DFT results

TmAsS in Pnma
functional: r²SCAN
reflectance (450 nm): 35 %
reflectance (550 nm): 47 %
reflectance (633 nm): 50 %
reflectance (650 nm): 51 %

zircon-type scandium orthovanadate
functional: r²SCAN
gap slope with pressure: 7.6 meV/GPa
theoretical gap slope with log volume: -1.24 eV
theoretical least direct gap slope with log volume: -1.24 eV
hydrostatic bulk modulus: 164 GPa
experiment: bulk modulus 178 GPa (zircon, 300 K, high-pressure powder XRD)

La3Mg2Ga9 in Immm
functional: r²SCAN
nearest neighbours (Ga–Ga): 2.61 Å
nearest neighbours (Mg–Ga): 2.74 Å
nearest neighbours (La–Ga): 3.21 Å

HgK2O2 in I4/mmm
functional: r²SCAN
bulk over shear modulus: 2.15
longitudinal sound speed: 3.36 km/s
transverse sound speed: 1.80 km/s
mean sound speed: 2.01 km/s
Debye temperature: 216 K
minimum lattice thermal conductivity: 0.50 W/(m K)

PuAg2Rb3Cl9 in C2/m
functional: r²SCAN+U
magnetic moment: 0.27 μB/atom

BiSc2S in R3m
functional: r²SCAN
elastic constant (C11): 96.4 GPa
elastic constant (C12): 56.5 GPa
elastic constant (C13): 70.6 GPa
elastic constant (C33): 147 GPa
elastic constant (C44): 57.7 GPa
elastic constant (C14): -3.2 GPa

Ag2TlAsCl6 in R3
functional: HSE06
theoretical least direct gap: 3.76 eV
theoretical band gap with spin-orbit coupling: 3.57 eV
theoretical least direct gap with spin-orbit coupling: 3.64 eV

NpAc2BaN5 in Immm
functional: r²SCAN
volume: 18.5 Å³/atom

Sn2GaNb5 in I4/mcm
functional: r²SCAN
reflectance (450 nm): 49 %
reflectance (550 nm): 53 %
reflectance (633 nm): 54 %
reflectance (650 nm): 54 %

ordered Ta3Ga0.5Al0.5 in R-3
functional: r²SCAN
formation energy: -0.15 eV/atom

KRuCl6 in R-3
functional: HSE06
theoretical least direct gap: 1.84 eV

Nb5Zr in Cmmm
functional: r²SCAN
formation energy: 0.06 eV/atom

CoAgF3 in C2/m
functional: r²SCAN+U
mean spins with what they induce (Co): 3 μB

NbMnRuSi in F-43m
functional: r²SCAN
nearest neighbours (Mn–Si): 2.58 Å
nearest neighbours (Nb–Mn): 2.58 Å
nearest neighbours (Ru–Si): 2.58 Å

Sn3MgTe4 in P4/mmm
functional: HSE06
theoretical band gap: 0.00 eV

CuAc4O7 in C2/m
functional: r²SCAN+U
mean Bader charge (Cu): 0.95 e
mean Bader charge (Ac): 2.22 e
mean Bader charge (O): -1.41 e